Simulation summary

We ran G0W0 with spin-orbit coupling on BiSbO3 in P21/c and found that its calculated band gap is 3.38 eV.

When PtSiS in P213 is calculated with HSE06 hybrid DFT, the calculated band gap is 1.99 eV.

When BeBrCl in Cmc21 is calculated with HSE06 hybrid DFT, the calculated band gap is 6.91 eV.

When Zr5Si3B in P63/mcm is calculated with r2SCAN meta-GGA, the calculated band gap is 0.00 eV.

We ran G0W0 with spin-orbit coupling on perite (PbBiO2Cl) and found that its calculated band gap is 3.30 eV. When it is measured, the optical gap is 2.45 eV (at an unstated temperature, by diffuse reflectance, on a powder).

When Rb2LuInF6 in I4/m is calculated with HSE06 hybrid DFT, the calculated band gap is 4.83 eV.

When LiCuO2 in P21/c is calculated with HSE06 hybrid DFT, the calculated band gap is 2.39 eV.

When CsNi2In9 in P6/mmm is calculated with r2SCAN meta-GGA, the calculated band gap is 0.00 eV.

We ran r2SCAN meta-GGA on Ba2ZnSe3 in Pnma and found that its calculated band gap is 2.20 eV.

When Tc4Fe2AlGe in R-3m is calculated with DFT (PBE), the calculated band gap is 0.00 eV.

We ran BEEF-vdW on KY(CO3)F2 in Pm and found that its calculated band gap is 5.44 eV.

We ran r2SCAN meta-GGA on NaBO2 in P63/m and found that its calculated band gap is 4.50 eV.

When Sr4SnS5 in I4/mmm is calculated with HSE06 hybrid DFT, the calculated band gap is 1.16 eV.

We ran GW (G₀W₀@r2SCAN) on AgCd(NO2)3 in R3 and found that its calculated band gap is 4.81 eV.

We ran HSE06 hybrid DFT on CuZnAsSe4 in I-4 and found that its calculated band gap is 1.20 eV.

When Na2Ba2UO2S4 in P-1 is calculated with HSE06 hybrid DFT, the calculated band gap is 2.55 eV.

We ran HSE06 hybrid DFT on K3LiI4 in R3m and found that its calculated band gap is 5.00 eV.

We ran HSE06 hybrid DFT on NaSrP in P-62m and found that its calculated band gap is 2.04 eV.

We ran GW (G₀W₀@r2SCAN) on Na3AsS3 in R3c and found that its calculated band gap is 3.90 eV.

We ran r2SCAN meta-GGA on MnNiAs2 in P-3m1 and found that its calculated band gap is 0.00 eV.

We ran r2SCAN meta-GGA on Th3P4-type Tb3S4 (remark: 4f levels left out) and found that its calculated band gap is 0.00 eV.

We ran HSE06+D3 on BiSbTe3 in R3m and found that its calculated band gap is 0.42 eV.

When Tl2WMoO8 in P3 is calculated with DD-r2SCANH with spin-orbit coupling, the calculated band gap is 5.32 eV.

We ran DD-RSH-CAM with spin-orbit coupling on Li2AgBiSe3 in Cc and found that its calculated band gap is 2.36 eV.

When CsLiBe2Cl6 in P1 is calculated with r2SCAN+rVV10, the calculated band gap is 6.76 eV.

We ran G0W0 with spin-orbit coupling on PbTiGeO5 in P1 and found that its calculated band gap is 4.13 eV.

When Sc2PCl2 in P-3m1 is calculated with rev-vdW-DF2, the calculated band gap is 0.00 eV.

When Tl2HfS3 in P21/m is calculated with HSE06 hybrid DFT, the calculated band gap is 1.40 eV.

When TiRh7 in Fm-3m is calculated with r2SCAN meta-GGA, the calculated band gap is 0.00 eV.

We ran HSE06 hybrid DFT on Ag2HgI4 in P-42m and found that its calculated band gap is 2.03 eV. When Ag2HgI4 (I-4) is measured, the band gap is 2.45 eV (nanostructure, diffuse reflectance).

We ran GW (G₀W₀@r2SCAN) on K4PN3 in R3 (start: r²SCAN) and found that its calculated band gap is 2.69 eV.

We ran HSE06 hybrid DFT on double perovskite Ba2ScTaO6 in Fm-3m and found that its calculated band gap is 4.68 eV. When it is measured, the band gap is 4.66 eV (powder, diffuse reflectance).